Ti2Si2MoC5 [P3m1], Hf substituting for Ti (site 1 of 2), 1 in 8 | r²SCAN | electronic density of states near the Fermi level (within about 0.4 eV): 0.296 states/eV per atom
Au3AgZn4 [R-3m], neutral Zn vacancy (14-fold site), 32-atom cell | HSEsol | electronic density of states near the Fermi level (within about 0.4 eV): 0.213 states/eV per atom
monoclinic Ba-Pt-Pd compound BaPtPd$_{2}$ [C2/m], $\mathrm{N_{i}}$[0] center, calculated in a cell of 36 atoms | GGA-PBEsol | electronic density of states near the Fermi level (within about 0.4 eV): 0.610 states/eV per atom
tetragonal ordered Zr$_{0.625}$Ti$_{0.375}$N [P4/mmm], $\mathrm{W_{Zr}}$ center (site 1 of 3), doped with 10% tungsten | r2SCAN+SOC | electronic density of states near the Fermi level (within about 0.4 eV): 0.387 states/eV per atom
rhombohedral MoB$_{2}$, $\mathrm{Pd_{Mo}}$ center, doped with 7.14% palladium | AM05 | electronic density of states near the Fermi level (within about 0.4 eV): 0.265 states/eV per atom
trigonal scandium rhodium arsenide Sc$_{6}$RhAs$_{2}$ [P31m] | MS-PBEl | electronic density of states near the Fermi level (within about 0.4 eV): 1.088 states/eV per atom
cubic CaAuBi, $\mathrm{Lu_{Ca}}$ center, on 1 of 8 sublattice sites | GGA-PBEsol | electronic density of states near the Fermi level (within about 0.4 eV): 0.239 states/eV per atom
NiAs-type AlP [P63/mmc] | HSE12s (remark: doubtful) | electronic density of states near the Fermi level (within about 0.4 eV): 0.136 states/eV per atom
trigonal Hf$_{2}$TiSe$_{3}$Te$_{3}$ [P3m1], $\mathrm{Va_{Se}}$[0] center (site 3 of 3), calculated in a cell of 36 atoms | r2SCAN+D3(BJ) | electronic density of states near the Fermi level (within about 0.4 eV): 0.321 states/eV per atom
SrPt5Sb [P-1], neutral Pt-on-Sb antisite, 42-atom cell | r2SCAN+SOC | electronic density of states near the Fermi level (within about 0.4 eV): 0.709 states/eV per atom
trigonal barium calcium ruthenium oxide Ba$_{3}$CaRu$_{2}$O$_{9}$ [P-3m1], $\mathrm{Hf_{Ba}}$ center (site 1 of 2), on 1 of 6 sublattice sites | rMS-RPBEl (remark: doubtful: the average over energy may be far from the value at the Fermi level itself, and can even change the other way) | electronic density of states near the Fermi level (within about 0.4 eV): 0.629 states/eV per atom
Ti$_{5}$Al$_{2}$C$_{3}$ MAX phase, $\mathrm{Pd_{Al}}$ center, on 1 of 8 sublattice sites | HSE | electronic density of states near the Fermi level (within about 0.4 eV): 0.321 states/eV per atom
rhombohedral copper bismuth phosphide Cu$_{4}$BiP$_{10}$ [R3m], $\mathrm{O_{i}}$[0] center, calculated in a cell of 30 atoms | vdW-DF3-opt2 | electronic density of states near the Fermi level (within about 0.4 eV): 0.071 states/eV per atom
Ba2PtZn2 [C2/m], Au substituting for Pt, 1 in 6 | GGA-PBEsol | electronic density of states near the Fermi level (within about 0.4 eV): 0.641 states/eV per atom
L12 TiPt3 [Pm-3m], Lu substituting for Ti, 1 in 8 | r2SCAN+SOC (remark: doubtful) | electronic density of states near the Fermi level (within about 0.4 eV): 0.444 states/eV per atom
orthorhombic ordered Zr$_{1.5}$Ti$_{1.5}$V$_{2}$Si$_{3}$ [Amm2], neutral interstitial vanadium, calculated in a cell of 32 atoms | HSE | electronic density of states near the Fermi level (within about 0.4 eV): 0.394 states/eV per atom
orthorhombic barium indium phosphide BaInP [Pnma] | GGA-PBEsol | electronic density of states near the Fermi level (within about 0.4 eV): 0.198 states/eV per atom
monoclinic Ge$_{5}$Si$_{2}$C [Pm], $\mathrm{F_{i}}$[0] center, calculated in a cell of 32 atoms | GGA-PBEsol | electronic density of states near the Fermi level (within about 0.4 eV): 0.151 states/eV per atom
triclinic ordered TaMoSe$_{2.5}$Te$_{1.5}$ [P1], $\mathrm{Va_{Mo}}$[0] center (site 1 of 2), calculated in a cell of 24 atoms | rev-vdW-DF2 | electronic density of states near the Fermi level (within about 0.4 eV): 0.602 states/eV per atom
tetragonal ordered Hf$_{0.5}$Ti$_{0.5}$Ag [P4mm] | r²SCAN | electronic density of states near the Fermi level (within about 0.4 eV): 0.536 states/eV per atom
tetragonal Sc-Ti-Ga compound ScTi$_{2}$Ga$_{4}$ [I4/mmm], $\mathrm{Sc_{Ga}}$[0] center, calculated in a cell of 28 atoms | r²SCAN | electronic density of states near the Fermi level (within about 0.4 eV): 0.757 states/eV per atom
rhombohedral ordered In$_{0.6}$Ga$_{0.4}$P$_{0.2}$Sb$_{0.8}$ [R3m], $\mathrm{Ge_{Sb}}$ center (site 2 of 4), on 1 of 16 sublattice sites | GGA-PBEsol | electronic density of states near the Fermi level (within about 0.4 eV): 0.145 states/eV per atom
PdAgCu4Sn2 [Pm] | optPBE-vdW | electronic density of states near the Fermi level (within about 0.4 eV): 0.308 states/eV per atom
hexagonal titanium aluminum carbide Ti$_{3}$AlC$_{2}$ [P6$_{3}$/mmc], $\mathrm{Pb_{Ti}}$ center (6-fold site), on 1 of 24 sublattice sites | r2SCAN+SOC | electronic density of states near the Fermi level (within about 0.4 eV): 0.285 states/eV per atom
rhombohedral copper nickel germanide Cu$_{2}$Ni$_{3}$Ge$_{2}$ [R-3m], $\mathrm{C_{i}}$[0] center, calculated in a cell of 28 atoms | SOGGA | electronic density of states near the Fermi level (within about 0.4 eV): 0.439 states/eV per atom
orthorhombic Sr-Au-Al compound Sr$_{2}$Au$_{5}$Al$_{5}$ [Pmmm], $\mathrm{Cu_{Au}}$ center (next to 6 Al), on 1 of 10 sublattice sites | v2-sregTM | electronic density of states near the Fermi level (within about 0.4 eV): 0.372 states/eV per atom
Ta2Si [I4/mcm], Ag substituting for Si, 1 in 8 | HSE | electronic density of states near the Fermi level (within about 0.4 eV): 0.451 states/eV per atom
SrCaAu2Sn2 [P-3m1], Ba substituting for Sr, 1 in 6 | optB88-vdW (remark: doubtful) | electronic density of states near the Fermi level (within about 0.4 eV): 0.382 states/eV per atom
hexagonal Hf$_{4}$GaGeC$_{2}$ [P-6m2], $\mathrm{Cl_{C}}$ center, on 1 of 8 sublattice sites | BEEF-vdW | electronic density of states near the Fermi level (within about 0.4 eV): 0.357 states/eV per atom
tetragonal calcium platinum gallium silicide Ca$_{2}$Pt$_{7}$GaSi$_{3}$ [I-4m2], $\mathrm{Va_{Pt}}$[0] center (site 2 of 4), calculated in a cell of 26 atoms | r2SCAN+D3(BJ)-ATM+SOC | electronic density of states near the Fermi level (within about 0.4 eV): 0.284 states/eV per atom
orthorhombic tantalum niobium nitride Ta$_{2}$NbN$_{3}$ [Amm2], $\mathrm{O_{N}}$ center (next to 6 Ta), doped with 16.7% oxygen | GGA-PBEsol | electronic density of states near the Fermi level (within about 0.4 eV): 0.283 states/eV per atom
AlB2-type CrB$_{2}$ [P6/mmm] | r2SCAN+SOC | electronic density of states near the Fermi level (within about 0.4 eV): 0.398 states/eV per atom | max. atomic spin moment m$_{s}$: 2.159 Bohr magnetons | magnitude of the largest atomic orbital magnetic moment: 0.010 Bohr magnetons; vs measured: ordered moment 0.5 μB (hexagonal C32 (AlB2-type), single crystal, for Cr, neutron scattering)